At the PET-OMat-S (machine-learned potential) level, a free-standing 2D crystal of gallium selenide (remark: doubtful: it includes the strain energy of another functional's geometry) shows an energy of formation of -0.59 eV per atom.
At the SCAN level, fcc calcium shows a volume of 42.5 Å³ per atom. In the lab, Ca (Fm-3m) shows a volume of 43.93 Å³/atom (298 K, diffraction).